Computed values

Q: What does DD-r²SCANH give for Cd1 Mg4 O5 in I-4m2, No. 119?
A: The calculated smallest direct gap is 4.875 eV.

Q: What does GGA-PBEsol give for antiperovskite Mn4N?
A: The average volume per atom is 10.0 Å^3/atom.
As measured, Mn4N (Pm-3m) has a volume of 11.57 Å³/atom (diffraction).

Q: What does SevenNet-l3i5 (machine-learned potential) give for N5 Nb1 Ta4 in P-6m2, No. 187?
A: The formation energy is -1.17 eV atom⁻¹.

Q: What does rVV10 give for Al2 Ge1 Si1 Te6 in Cm, No. 8?
A: The formation energy is -0.21 eV atom⁻¹.